{"compound": "CdHg2Te3", "space_group": "P3m1, No. 156", "method": "HSE03", "calculated energy gap [eV]": 0.0}
{"compound": "Mg3O4Zn", "space_group": "P4/mmm, No. 123", "method": "r2SCAN", "remark": "doubtful: it includes the strain energy of another functional's geometry", "relative energy E_rel (reference: R-3m structure) [meV per atom]": -0.90}
{"compound": "ReSe2SnTe2", "space_group": "Pm, No. 6", "system": "P = 3 GPa", "method": "r2SCAN+rVV10", "first-shell Sn bond distance (max.) [angstrom]": 3.027, "relative volume change [%]": -6.657}
{"compound": "Ca2O6ScV", "space_group": "I4/m, No. 87", "method": "LDA", "V/N [Å³/atom]": 11}
{"compound": "niccolite (AsNi)", "method": "PBE", "a-axis lattice constant [angstrom]": 3.648, "c-axis lattice parameter [angstrom]": 5.050, "mass density [g/cm³]": 7.626, "⟨dNN⟩ [angstrom]": 2.455, "minimum first-shell distance around As [angstrom]": 2.455, "first-shell As bond distance (max.) [angstrom]": 2.455, "expt.": "a = 3.618, c = 5.034 Å (niccolite, 298 K, X-ray diffraction), density 7.776 g/cm³ (niccolite, 298 K, X-ray diffraction)"}
{"compound": "ZrO2", "space_group": "P42/nmc", "system": "at 5 GPa", "method": "PBE", "remark": "without LO-TO splitting", "highest Γ-point phonon frequency [cm⁻¹]": 642, "expt.": "ZrO2 (tetragonal, P42/nmc) at ambient pressure: highest zone-centre phonon 648 cm⁻¹ (powder, Raman spectroscopy)"}
{"compound": "YW2CoO8", "space_group": "P2", "method": "r2SCAN", "maximum local spin moment [μ_B]": 2.590}
{"compound": "rutile HfO2", "system": "under biaxial strain of -1% in the (001) plane", "method": "LDA", "calculated energy gap [eV]": 3.8, "expt.": "unstrained HfO2 (phase not stated): band gap 5.78 eV"}
{"compound": "Cu2P2Si", "space_group": "Pmmm, No. 47", "system": "P = 10 GPa", "method": "r2SCAN+rVV10", "average DOS within approximately ±0.2 eV of the Fermi level [states/eV per atom]": 0.338}
{"compound": "IrPt3Si4", "space_group": "Pm, No. 6", "system": "[001] axis strained by -3%, remaining dimensions unchanged", "method": "PBEsol", "⟨dNN⟩ [angstrom]": 2.394, "minimum first-shell distance around Ir [angstrom]": 2.376, "first-shell Ir bond distance (max.) [angstrom]": 2.852}
{"compound": "Li3S4V", "space_group": "P-43m, No. 215", "method": "PBEsol", "bulk modulus [GPa]": 12}
{"compound": "CuAlO2", "space_group": "Pna21", "system": "+3% biaxial strain in the (010) plane", "method": "rigid-ion Morse (force field)", "remark": "doubtful: it relaxed to a cell whose proportions differ from the given one's by over 8%", "V/N [Å³/atom]": 9, "expt.": "unstrained CuAlO2 (R-3m): volume 10.04 Å³/atom (diffraction)"}
{"compound": "BiF12K2Sb", "space_group": "Cmmm, No. 65", "system": "uniaxial [100] strain of +3%", "method": "HSEsol", "calculated smallest direct gap [eV]": 5.289}
{"compound": "1T-HfSe2", "space_group": "P-3m1", "method": "PBE+D3(BJ)", "V/N [Å³/atom]": 24}
{"compound": "VPtS4", "space_group": "P2/m", "system": "on the lattice of VPtSe4", "method": "PBE", "net spin moment [Bohr magnetons per atom]": 0.2}
{"compound": "AlAs3Ga3Sb", "space_group": "Cm, No. 8", "system": "uniaxial [001] strain of +0.8%", "method": "PBEsol", "remark": "doubtful: the gap is so narrow that the bands may be inverted", "direction-averaged hole mass mh (harmonic mean) [mₑ]": 0.073}
{"compound": "Al5Ni", "space_group": "C2/m, No. 12", "system": "under biaxial strain of +4.5% in the (001) plane", "method": "EAM (force field)", "V/N [Å³/atom]": 15}
{"compound": "MoS8Ta2W", "space_group": "Pmm2, No. 25", "method": "r2SCAN+D3(BJ)", "average DOS within approximately ±0.4 eV of the Fermi level [states/eV per atom]": 0.320}
{"compound": "Al3PAs2", "space_group": "P3m1", "method": "GFN1-xTB (tight binding)", "bulk modulus [GPa]": 68}
{"compound": "MgPbS2", "space_group": "R3m, No. 160", "system": "P = 8 GPa", "method": "LDA", "a-axis lattice constant [angstrom]": 3.777, "c-axis lattice parameter [angstrom]": 22.63, "mass density [g/cm³]": 5.268, "⟨dNN⟩ [angstrom]": 2.414, "minimum first-shell distance around Pb [angstrom]": 2.650, "first-shell Pb bond distance (max.) [angstrom]": 2.650}
{"compound": "F4PbSr", "space_group": "P4/mmm, No. 123", "method": "PW91", "formation energy per atom [eV per atom]": -3.2}
{"compound": "Rh", "method": "MS2", "V/N [Å³/atom]": 14, "expt.": "volume 13.75 Å³/atom (diffraction)"}
{"compound": "Ge5Si3", "space_group": "Pm, No. 6", "method": "PBEsol", "V/N [Å³/atom]": 22}
{"compound": "MgHgZn6S8", "space_group": "P3m1", "method": "PBEsol", "direction-averaged hole mass mh (harmonic mean) [mₑ]": 0.518}
{"compound": "ZnHgSSe", "space_group": "R3m", "system": "-2% uniaxial strain along [11-20]", "method": "MACE-MPA-0 (machine-learned potential)", "strain-induced change in total energy [meV per atom]": 1.692, "uniaxial stress σ (positive in tension) [GPa]": -1.075}
{"compound": "InSbSe2Te", "space_group": "R3m", "system": "-2% biaxial strain in the (0001) plane", "method": "PBE+D3(BJ)", "remark": "without LO-TO splitting", "highest Γ-point phonon frequency [cm⁻¹]": 196}
{"compound": "AlLu2O6Y", "space_group": "R32, No. 155", "method": "LDA", "calculated smallest direct gap [eV]": 2.656}
{"compound": "SrPbTi2O6", "space_group": "P4mm", "system": "at 5 GPa", "method": "optB88-vdW", "calculated smallest direct gap [eV]": 2.108}
{"compound": "SeSnTeZn", "space_group": "R3m, No. 160", "method": "PBEsol", "a-axis lattice constant [angstrom]": 4.082, "c-axis lattice parameter [angstrom]": 20.23, "mass density [g/cm³]": 6.666, "⟨dNN⟩ [angstrom]": 2.811}
{"compound": "InSbTe3", "space_group": "Cm, No. 8", "system": "P = 0.5 GPa", "method": "r2SCAN", "calculated energy gap [eV]": 0.2}
{"compound": "MnO3Zr", "space_group": "R3c, No. 161", "method": "HSE06", "calculated smallest direct gap [eV]": 4.662, "maximum local spin moment [μ_B]": 4.533}
{"compound": "Ce3Sn", "space_group": "Pm-3m, No. 221", "method": "PBEsol", "net spin moment [Bohr magnetons per atom]": 0.5}